DFT results

Q: What does DFT (r2SCAN) give for the (11-20) surface of CuPt-ordered InGaSb2 [R3m] (8.9 Å film)?
A: The surface energy is 0.45 J/m².

Task: estimate the DFT-PBEsol result for the O_i⁰ defect in NiCu3 [P4/mmm, #123] (simulation box of 32 atoms).
Answer: density of states N(E) averaged over approximately EF ± 0.4 eV 0.731 states/eV per atom

Task: estimate the HSE12 result for the (010) surface of CdHgZn2Te4 [Cm, #8] (4.4 Å thin film).
Answer: calculated electronic band gap 3.27 eV

Q: What does r2SCAN+rVV10 give for the Co_Al defect in B2 PdAl [Pm-3m, #221] (1 out of 16) (remark: doubtful)?
A: The net spin magnetic moment per cell is 2.062 μ_B.

Q: What does DFT (LDA) give for the (110) surface of CaNiIn4 [Cmcm, #63] (12.7 Å thin film)?
A: The calculated electronic band gap is 0.00 eV.

Q: What does DFT (LDA) give for AuSn2 [C2/c, #15] (remark: doubtful: it includes the strain energy of another functional's geometry)?
A: The formation energy is -0.11 eV/atom.
In experiments on AuSn2 (Pbca), the formation enthalpy is -42.61 kJ/mol, or -0.1472 eV/atom (solution calorimetry).

Task: estimate the PET-MAD-S 1.6 (machine-learned potential) result for Ba2Au6SiGe [P4mm].
Answer: bulk elastic modulus 68 GPa

Task: estimate the OFR2 result for the Ge_Pt defect (next to 10 Pt and 2 V) in VPt8 [I4/mmm, #139] (1 out of 24).
Answer: density of states N(E) averaged over approximately EF ± 0.4 eV 0.941 states/eV per atom

Task: estimate the DFT (r2SCAN) result for the (001) surface of GdAg2 [I4/mmm] (13.9 Å film).
Answer: density of states N(E) averaged over approximately EF ± 0.2 eV 0.563 states/eV per atom, spin polarization near the Fermi level 40.31 % and max. atomic spin moment ms 7.247 μ_B

Task: estimate the v2-sregTM result for HfAgGe2 [P4/nmm, #129].
Answer: density of states N(E) averaged over approximately EF ± 0.2 eV 0.403 states/eV per atom

Task: estimate the DFT (r2SCAN) result for La3GaAl4O12 [Cm].
Answer: CBM effective mass 0.53 m_0

Q: What does HSEsol give for the (100) surface of ZnAlNO [Pca21, #29] (11.0 Å thin film)?
A: The calculated electronic band gap is 2.97 eV.

Task: estimate the DFT (r2SCAN) result for In2Te [P-3m1, #164].
Answer: density of states N(E) averaged over approximately EF ± 0.4 eV 0.293 states/eV per atom

Q: What does DFT (r2SCAN) give for the (110) surface of MgCu2In [Fm-3m, #225] (11.1 Å thin film)?
A: The nearest-neighbor distance averaged over all atoms is 2.673 Å, the slab thickness between the outermost nuclei is 9.413 Å and the smallest interatomic separation is 2.616 Å.

Q: What does DFT-PBEsol give for the P_As⁰ defect (site 4 of 5) in In2Ga5P2As5 [Imm2, #44] (28-atom supercell, referenced to the pure elements)?
A: The E_f is -0.11 eV.

Q: What does DFT (LDA) give for Ge4Zn2O4BrCl3 [P1] (remark: doubtful: it includes the strain energy of another functional's geometry)?
A: The mixing energy relative to Ge2ZnO2Cl2 and Ge2ZnO2Br2 in the C2/m structure is 1.286 meV per atom.